DFT-r2SCAN gives GaInCs2H4 [P21/m] a formation energy with respect to competing phases of 18 meV/atom.
DFT-r2SCAN gives Fe2Li2TeSe3 [C2] a mean atomic volume of 24 Å³ per atom.
r2SCAN+rVV10 gives USb2O6 [C2/m] a density ρ of 7.27 g cm⁻³, a formation energy with respect to competing phases of 7 meV/atom and a crystal binding energy relative to isolated atoms of 5.47 eV per atom.
r2SCANh predicts that AuRbO2 [Cmcm] has a calculated minimum direct band gap of 3.36 eV, a density ρ of 6.08 g cm⁻³ and a formation energy with respect to competing phases of -127 meV/atom. In the lab, AuRbO2 (Cmcm) shows a density of 6.2 g/cm³ (KCuO2 type, X-ray diffraction).
r2SCAN+U gives CrMg6LiO8 [P4/mmm] a mean atomic volume of 9 Å³ per atom.
r2SCANh predicts that TaSr2TlO6 [I4/m] has a mean atomic volume of 14 Å³ per atom.
a Pourbaix diagram (r2SCAN, with tabulated energies of ions and oxides) gives AlMgSc2 [Fm-3m] (pH: 7) an energy above the Pourbaix hull at pH = 7 and E = 0 V of 4.77 eV per atom, a mole fraction of constituent elements other than O and H leached or evolved as gas at 0 V, pH 7 of 25 % and a V(O-containing solid products)/V(parent) at pH 7, E = 0 V of 1.3.
DFT-r2SCAN gives PbCl2-type EuCl2 a density ρ of 4.90 g cm⁻³ and a crystal binding energy relative to isolated atoms of 4.34 eV per atom. As measured, it has a density of 4.9 g/cm³ (PbCl2 type, 298 K, X-ray diffraction).
DFT-r2SCAN gives Cu2Rb4Sb3Te8 [P-3m1] a magnetic moment per atom of 0.0 Bohr magnetons per atom.
r2SCANh gives Ra2TeF2 [I4/mmm] a magnetic moment per atom of 0.0 Bohr magnetons per atom.
DFT-r2SCAN gives CdNa2F4 [P21/c] a calculated minimum direct band gap of 4.66 eV.
DFT-r2SCAN predicts that Tl2TeBr6 [I4/m] has an ε∞ (r2SCAN) of 5.13.
DFT-HSE06 gives MgHgSiS4 [I-4] a calculated band gap of 3.2 eV.
HSEsol predicts that Ac7K4Cl25 [Pm] has a mean atomic volume of 29 Å³ per atom.
DFT-PBE gives NiSi3P4 [Fmm2] a magnetic moment per atom of 0.0 Bohr magnetons per atom.
DFT-PBE predicts that BeNi2As [Pmmn] has an E_form of -0.2 eV per atom.